When SnGeSiN4 (P21/m) is calculated with HSE06@PBE, the theoretical bandgap energy is 2.86 eV.
When SnSi₂O₆ (C222) is calculated with GGA-PBE, the theoretical bandgap energy is 3.34 eV.
We ran HSEsol on a two-dimensional crystal of NbSSe and found that its theoretical bandgap energy is 0.00 eV.
We ran HSE06@PBE on a two-dimensional crystal of Si₃H (P-3m1) (1 layer) and found that its theoretical bandgap energy is 1.51 eV.
In experiments on NaNbO3 (perovskite, Pbcm), the band gap is 3.3 eV. When NaNbO₃ (R3c) is calculated with HSE06 hybrid DFT, the theoretical bandgap energy is 4.02 eV.
In the lab, bulk GeSe2 (amorphous, glass) shows an optical gap of 2.24 eV (approximate). When a (010)-oriented GeSe₂ surface (Fdd2) (21.3 Å film) is calculated with PBE0@PBE, the theoretical bandgap energy is 3.08 eV.
We ran HSE03 on a sheet of GaSe and found that its theoretical bandgap energy is 2.48 eV.
Experimentally, SnO2 (phase not stated) has a band gap of 3.5 eV (approximate value, undoped n-type). When pyrite-type SnO2 (Pa-3) is calculated with HSE06 hybrid DFT, the theoretical bandgap energy is 2.41 eV.
As measured, bulk ZrS2 (1T octahedral layered, P-3m1) has a band gap of 1.68 eV. We ran GGA-PBEsol on a (010)-oriented ZrS₂ surface (P2₁/c) (6.3 Å film) and found that its theoretical bandgap energy is 0.85 eV.
Measurements on bulk ZnO (zinc blende, F-43m) find a band gap of 3.27 eV. When the (110) surface of ZnO (F-43m) (4.8 Å film) is calculated with HSE06@PBE, the theoretical bandgap energy is 3.17 eV.
In the lab, bulk SiC (β (cubic, diamond-type), F-43m) shows a band gap of 2.2 eV. When a (110)-oriented zinc-blende SiC surface (6.2 Å film, hydrogen-capped) is calculated with HSE06@PBE, the theoretical bandgap energy is 3.44 eV.
We ran rev-vdW-DF2 on NbSnSe₂Te₂ (P2/m) and found that its theoretical bandgap energy is 0.00 eV.
When a (11-20)-oriented InGa₂Al₂Sb₅ surface (R3m) (8.8 Å film) is calculated with PBE+D3(BJ), the theoretical bandgap energy is 0.67 eV.
When Hf₂SnS₆ (C2/m) is calculated with PW91, the theoretical bandgap energy is 0.61 eV.
In the lab, Cs2O (R-3m) shows a band gap of 2.0 eV (n-type). We ran HSE06 hybrid DFT on a (11-20)-oriented Cs₂O surface (R-3m) (8.5 Å film) and found that its theoretical bandgap energy is 1.37 eV.
In experiments on BaPb3 (R-3m), the band gap is 0 eV (a metal, no gap). We ran GGA-PBE on BaPb3 (Pm-3m) and found that its theoretical bandgap energy is 0.00 eV.
We ran GGA-PBEsol on orthorhombic ZnSiN₂ (Pna2₁) and found that its theoretical bandgap energy is 3.58 eV.
Experimentally, WMoS2Se2 (alloy, P63/mmc) has an optical gap of 1.74 eV (nanostructure, UV-Vis absorbance). We ran HSE06@PBE on WMoS₂Se₂ (Cm) and found that its theoretical bandgap energy is 1.24 eV.
Experiment gives bulk BN (cubic, F-43m) a band gap of 6.0 eV. We ran HSE06@PBE on a (110)-oriented BN surface (F-43m) (5.1 Å film) and found that its theoretical bandgap energy is 4.06 eV.
When Mg₂CdZnO₄ (P3m1) is calculated with GGA-PBE, the theoretical bandgap energy is 0.97 eV.
We ran GGA-PBEsol on MgY2GeSb (Pmc21) and found that its theoretical bandgap energy is 0.00 eV.
When Ga₆PNAs₄ (Cm) is calculated with RPBE, the theoretical bandgap energy is 0.00 eV.
Experiment gives PbSe (Fm-3m) a band gap of 0.28 eV (cubic). When rock-salt PbSe (Fm-3m) is calculated with HSE06 hybrid DFT, the theoretical bandgap energy is 0.65 eV.
When MgZnAl4Se8 (F-43m) is calculated with PBEsol+U, the theoretical bandgap energy is 1.67 eV.